compound	symmetry	system	expt.	method	remark	result
bcc cobalt	-	-	Co (Im-3m): ordered moment = 1.7 μB (film, for Co)	DFT (PBEsol)	-	average DOS within approximately ±0.2 eV of the Fermi level 1.483 states/eV per atom; mean magnitude of the group velocity on the Fermi surface 3.216 10⁵ m/s; spin polarisation of the electronic states near the Fermi level -80.46 %; largest atomic spin magnetic moment 1.804 μB
orthorhombic Co$_{2}$Pt$_{3}$PdNi$_{2}$	Pmm2, #25	-3% biaxial strain in the (100) plane, other dimensions held	-	optB88-vdW	-	average DOS within approximately ±0.2 eV of the Fermi level 1.403 states/eV per atom; spin polarisation of the electronic states near the Fermi level -62.50 %; largest atomic spin magnetic moment 1.802 μB
rhombohedral FeNiSi$_{4}$	R$\bar{3}$m, #166	-	-	DFT (PBEsol)	-	average DOS within approximately ±0.2 eV of the Fermi level 0.424 states/eV per atom
MoP	P-6m2	-	-	DFT (r2SCAN)	-	average DOS within approximately ±0.2 eV of the Fermi level 0.372 states/eV per atom; mean magnitude of the group velocity on the Fermi surface 6.404 10⁵ m/s
orthorhombic Ag$_{3}$Bi	Pmm2, #25	-	-	DFT (PBEsol)	-	average DOS within approximately ±0.2 eV of the Fermi level 0.280 states/eV per atom; mean magnitude of the group velocity on the Fermi surface 10.03 10⁵ m/s
L12 ScPt$_{3}$	Pm$\bar{3}$m, #221	on the lattice of TiPt3	-	DFT (PBEsol)	-	average DOS within approximately ±0.2 eV of the Fermi level 0.637 states/eV per atom; mean magnitude of the group velocity on the Fermi surface 4.073 10⁵ m/s
trigonal ZrSi$_{3}$C$_{2}$Ge$_{2}$	P3m1, #156	-	-	DFT (r2SCAN)	-	average DOS within approximately ±0.2 eV of the Fermi level 0.268 states/eV per atom
trigonal IrCuAl$_{3}$	P3m1, #156	-	-	LAK	-	average DOS within approximately ±0.2 eV of the Fermi level 0.188 states/eV per atom
tetragonal TiNiCuAl	P4mm, #99	-	-	DFT (PBE)	-	average DOS within approximately ±0.2 eV of the Fermi level 0.800 states/eV per atom; mean magnitude of the group velocity on the Fermi surface 3.582 10⁵ m/s; spin polarisation of the electronic states near the Fermi level 16.04 %; largest atomic spin magnetic moment 0.440 μB; Drude plasma energy ħω_p averaged over directions 5.213 eV; basal-plane Drude plasma energy ħω_p 5.604 eV
TiNbO4	I-4m2	-	-	DFT-LDA	-	average DOS within approximately ±0.2 eV of the Fermi level 0.683 states/eV per atom; largest atomic spin magnetic moment 0.000 μB
face-centered cubic silver	-	-	shear modulus = 27 GPa (isotropic), Young's modulus = 83 GPa (bulk reference value), C11 = 122 GPa (cubic, 298 K), C12 = 90.7 GPa (fcc, single crystal, 298 K, adiabatic)	DFT (PBEsol)	-	average DOS within approximately ±0.2 eV of the Fermi level 0.263 states/eV per atom; mean magnitude of the group velocity on the Fermi surface 14.21 10⁵ m/s; VRH shear modulus G 34.89 GPa; Young's modulus (Voigt–Reuss–Hill average) 95.31 GPa; stiffness matrix element C11 143.2 GPa; stiffness matrix element C12 106.2 GPa
orthorhombic titanium aluminide	Cmmm, #65	-	-	rev-vdW-DF2	-	average DOS within approximately ±0.2 eV of the Fermi level 0.903 states/eV per atom
rhombohedral AgNiAsCl	R3m, #160	at 5 GPa	-	DFT (PBEsol)	-	average DOS within approximately ±0.2 eV of the Fermi level 0.584 states/eV per atom; mean magnitude of the group velocity on the Fermi surface 3.150 10⁵ m/s
cubic Cs$_{2}$MoZnF$_{6}$	Fm$\bar{3}$m, #225	-	-	DFT (r2SCAN)	-	average DOS within approximately ±0.2 eV of the Fermi level 0.767 states/eV per atom; spin polarisation of the electronic states near the Fermi level 99.98 %; largest atomic spin magnetic moment 1.125 μB
cubic PtPdSi	F$\bar{4}$3m, #216	+3% biaxial strain in the (001) plane	-	r2SCAN+rVV10	-	average DOS within approximately ±0.2 eV of the Fermi level 0.376 states/eV per atom; mean magnitude of the group velocity on the Fermi surface 8.100 10⁵ m/s
Ti4Rh5Ni	P4/mmm	on the lattice of Ti4Co5Ni	-	DFT (PBEsol)	-	average DOS within approximately ±0.2 eV of the Fermi level 0.847 states/eV per atom
Mo4IrPt2Ag	Pmm2	+1.5% biaxial strain in the (001) plane, other dimensions held	-	DFT (PBE)	-	average DOS within approximately ±0.2 eV of the Fermi level 0.776 states/eV per atom; E$_{strained}$ − E$_{unstrained}$ 12.73 meV/atom; average in-plane normal stress (+ tensile, − compressive) 8.564 GPa
simple cubic tin	-	-	-	WC	doubtful	average DOS within approximately ±0.2 eV of the Fermi level 0.584 states/eV per atom
monoclinic ordered ZnSe$_{0.4}$Te$_{0.6}$	C2/m, #12	-	-	DFT (r2SCAN)	-	average DOS within approximately ±0.2 eV of the Fermi level 0.299 states/eV per atom
WMo3N2	Imm2	+0.8% biaxial strain in the (100) plane	-	DFT (PBE)	-	average DOS within approximately ±0.2 eV of the Fermi level 0.547 states/eV per atom; E$_{strained}$ − E$_{unstrained}$ 2.838 meV/atom; average in-plane normal stress (+ tensile, − compressive) 4.662 GPa
hexagonal MoSn	P6$_{3}$mc, #186	-	-	DFT (PBE)	doubtful	average DOS within approximately ±0.2 eV of the Fermi level 0.438 states/eV per atom
B11 TiAg	P4/nmm	-1.5% uniaxial strain along [100]	-	DFT (PBEsol)	-	average DOS within approximately ±0.2 eV of the Fermi level 0.517 states/eV per atom; mean magnitude of the group velocity on the Fermi surface 3.553 10⁵ m/s; E$_{strained}$ − E$_{unstrained}$ 2.174 meV/atom; axial stress under uniaxial loading (tensile positive) -2.412 GPa
La2AgCuSi2	P-6m2	-	-	PBE+D3	-	average DOS within approximately ±0.2 eV of the Fermi level 0.631 states/eV per atom
orthorhombic GaAlB$_{2}$As$_{4}$	Pmm2, #25	-	-	rev-vdW-DF2	doubtful	average DOS within approximately ±0.2 eV of the Fermi level 0.367 states/eV per atom